We ran SCAN on monoclinic Bi2Nb2Te3Se5 (space group Pm, monoclinic) (remark: doubtful: it includes the strain energy of another functional's geometry) and found that its energy of mixing from BiNbTe4 and BiNbSe4 in the Pmn21 structure is 0.819 meV/atom. We ran r²SCAN on a S substitutional on Sn (SSn) in orthorhombic SiSn (space group Pmma, orthorhombic) (on 1 of 16 sublattice sites) and found that its density of states within about 0.4 eV of the Fermi level is 0.095 states/eV per atom. When a neutral Ta vacancy in TiTaAl4 (space group Amm2) (36-atom cell, from the pure elements) is calculated with MACE-MPA-0 (machine-learned potential), the formation energy is 1.31 eV. When the (10-10) surface of TaMo3N4 (space group P-3m1) (4.9 Å film) is calculated with PBEsol, the computed band gap is 0.00 eV. In the lab, SiO2 (phase not stated) shows an electron affinity of 0.9 eV. We ran PBEsol on the orthorhombic SiO2(0 1 0) surface (space group Pna21, orthorhombic) (thickness t = 7.1 Å) and found that its electron affinity is 4.40 eV. When the tetragonal CoAgAl2(1 1 0) surface (space group P4/mmm, tetragonal) (thickness t = 4.0 Å) is calculated with PBEsol, the mean distance to the nearest neighbour is 2.505 Å, the distance between the film's outermost nuclei is 2.139 Å and the shortest distance between two atoms is 2.406 Å. When hexagonal TiRe2 (space group P63/mmc, hexagonal) is calculated with AM05 (remark: doubtful: it includes the strain energy of another functional's geometry), the formation energy is -0.17 eV per atom. Measurements on RuAs2 (Pnnm) find a band gap of 0.8 eV (powder, 300 K, optical reflectance). We ran HSE06@PBE on löllingite-type RuAs2 (remark: doubtful) and found that its computed widest gap near the Fermi level is 0.934 eV and its computed gap between filled and empty levels is 0.934 eV. When the monoclinic BiSbSeTe2(0 1 0) surface (space group Cm, monoclinic) (thickness t = 4.2 Å) is calculated with PBEsol, the electron affinity is 3.66 eV. When the tetragonal BaWO4(1 1 0) surface (space group I41/amd, tetragonal) (thickness t = 11.3 Å) is calculated with PBE, the ionization energy is 6.61 eV. When Si0.5Ge0.5 (alloy, amorphous) is measured, the optical gap is 1.43 eV (film, hydrogenated a-Si,Ge:H, about 50 at.% Ge, magnetron sputtered, Tauc plot). We ran LDA on a Ga substitutional on Si (GaSi) (site 2 of 4) in monoclinic SiGe (space group Cm, monoclinic) (on 1 of 16 sublattice sites) and found that its computed widest gap near the Fermi level is 0.469 eV and its computed gap between filled and empty levels is 0.000 eV. When a Bi substitutional on Te (BiTe) (3-fold site) in tellurantimony (Sb2Te3) (on 1 of 21 sublattice sites) is calculated with rev-vdW-DF2, the substitution energy is 0.44 eV. When a sheet of FeI2 (space group P-3m1) (2 layers) is calculated with LDA (VWN) (remark: not the ground state), the magnetic moment is 1.33 μB per atom. We ran PBE+D3(BJ) on the trigonal Zn3S2Se(11-20) surface (space group P3m1, trigonal) (thickness t = 7.7 Å) and found that its electron affinity is 3.56 eV. We ran PBE on a neutral As-on-Al antisite defect (AsAl) in CuPt-ordered AlGaAs2 (space group R3m, rhombohedral) (28-site supercell) and found that its computed widest gap near the Fermi level is 0.366 eV and its computed gap between filled and empty levels is 0.032 eV. When the (11-20) surface of InAl2N3 (space group P3m1) (6.5 Å film) is calculated with PBE, the surface energy is 1.51 J/m². We ran GLLB-SC on the orthorhombic In2GaP3(0 1 0) surface (space group Imm2, orthorhombic) (thickness t = 18.2 Å) and found that its computed band gap is 2.08 eV. When hexagonal VTaC2 (space group P-6, hexagonal) is calculated with PET-OMAD-S (machine-learned potential), the bulk modulus is 261 GPa. We ran PBE on the (010) surface of Ti3WCN (space group Imm2) (4.3 Å film) and found that its density of states within about 0.2 eV of the Fermi level is 0.770 states/eV per atom. When a neutral Si vacancy (site 6 of 7) in SnGe4Si7 (space group P1) (24-atom cell) is calculated with PBEsol, the computed gap between filled and empty levels is 0.000 eV. When the orthorhombic In2AlAs2Sb(0 1 0) surface (space group Imm2, orthorhombic) (thickness t = 8.6 Å) is calculated with PBE+D3, the electron affinity is 3.79 eV. When the (001) surface of monoclinic ZrO2 (space group P21/c) (5.2 Å film) is calculated with HSE06@PBE, the ionization energy is 8.32 eV. We ran PET-OMAD-S (machine-learned potential) on hexagonal ZnSnN2 (space group P-6m2, hexagonal) and found that its volume is 12.8 Å³ per atom. When the fcc Cu(0 0 1) surface (thickness t = 5.4 Å) is calculated with PBE, the mean distance to the nearest neighbour is 2.544 Å, the distance between the film's outermost nuclei is 3.552 Å and the shortest distance between two atoms is 2.544 Å. We ran PBEsol on the cubic Li2IrGa(1 1 0) surface (space group F-43m, cubic) (thickness t = 4.2 Å) and found that its surface energy is 1.07 J/m². When the orthorhombic GaAlN2(1 0 0) surface (space group Pmn21, orthorhombic) (thickness t = 7.9 Å) is calculated with LDA, the ionization energy is 6.04 eV. When the (100) surface of TaTe4 (space group P4/mcc) (19.9 Å film) is calculated with r²SCAN, the work function is 4.81 eV. We ran PBEsol on an I substitutional on S (IS) (site 1 of 2) in tetragonal Zn5S4Te (space group I-4m2, tetragonal) (I doping level: 25%) (remark: doubtful) and found that its net spin moment of the cell is 0.102 μB and its largest spin moment on one atom is 0.027 μB. We ran PBEsol on the (010) surface of InScN2 (space group Cm) (8.9 Å film) and found that its mean distance to the nearest neighbour is 2.065 Å, its distance between the film's outermost nuclei is 7.051 Å and its shortest distance between two atoms is 1.962 Å. We ran rev-vdW-DF2 on a Si substitutional on Ga (SiGa) (site 3 of 4) in trigonal Ga4Se3S (space group P3m1, trigonal) (Si doping level: 25%) (remark: doubtful) and found that its net spin moment of the cell is 0.171 μB and its largest spin moment on one atom is 0.030 μB. We ran PBE on an ultrathin sheet of MgZnCl4 and found that its electron affinity is 3.44 eV. When Zn3CdSe4 (alloy, F-43m) is measured, the band gap is 2.46 eV (film, 15 K, photoluminescence). When a Mg substitutional on Cd (MgCd) in cubic Zn3CdSe4 (space group P-43m, cubic) (on 1 of 4 sublattice sites) is calculated with PBE0@PBE, the computed widest gap near the Fermi level is 2.647 eV and the computed gap between filled and empty levels is 2.647 eV.